Formula & Space group & System & Theory & Remark & Electron work function [eV] & measured \\
\hline
MgCe$_2$Ni$_2$ & P4/mbm, no. 127 & (100) facet, t$_{film}$ = 3.7 Å & PBEsol+SOC & - & 2.5 & - \\
FeGa$_2$Al$_6$ & P-62m, no. 189 & (10-10) facet, t$_{film}$ = 6.1 Å & WC & - & 4.4 & - \\
GeS & P3m1 & sheet, 5 layers & DFT (LDA) & doubtful & 5.7 & GeS (Pnma): work function = 5.32 eV (photoemission) \\
HfAu$_2$Zn & Fm-3m, no. 225 & (110) facet, t$_{film}$ = 9.2 Å & OFR2 & - & 4.5 & - \\
CaLaO$_4$ & Cm, no. 8 & (010) facet, t$_{film}$ = 4.0 Å & DFT-r2SCAN & - & 4.7 & - \\
TiMnFePt & F-43m & (110) surface, 4.2 Å film & DFT-PBEsol & doubtful & 4.4 & - \\
IrGaGe$_2$ & Cmcm, no. 63 & (110) facet, t$_{film}$ = 10.7 Å & r2SCAN+SOC & - & 4.5 & - \\
NbSnSe$_4$ & C2/m, no. 12 & two-dimensional structure, layer number N = 1 & r2SCAN+D3(BJ) & doubtful & 5.5 & - \\
LaPdSn$_2$ & Cmcm, no. 63 & (001) facet, t$_{film}$ = 4.6 Å & DFT-r2SCAN & - & 4.3 & - \\
BaPt$_4$Al$_4$ & - & (101)-oriented slab, ~8 Å thick, indexed on the ordered crystal's axes, outermost Al replaced by Ga & DFT-HSE06 & - & 4.2 & - \\
BaPtZn$_3$ & Cmc2$_1$, no. 36 & (010) facet, t$_{film}$ = 6.0 Å & DFT-r2SCAN & - & 2.7 & - \\
HfNbIn & I4mm & (110) surface, 12.5 Å film & DFT-PBEsol & - & 4.5 & - \\
Ir2CoGe4 & C2/m & (110) surface, 9.8 Å film & HISS+SOC & - & 4.8 & - \\
Fe$_3$As & P6$_3$/mmc, no. 194 & (10-10) facet, t$_{film}$ = 8.7 Å & DFT-r2SCAN & doubtful & 4.6 & - \\
δ-TiH$_2$ & Fm-3m, no. 225 & (111) facet, t$_{film}$ = 15.2 Å & DFT (LDA) & - & 4.5 & - \\
AgF$_2$ & I4/mcm, no. 140 & (101) facet, t$_{film}$ = 3.7 Å & MS0 & - & 6.7 & - \\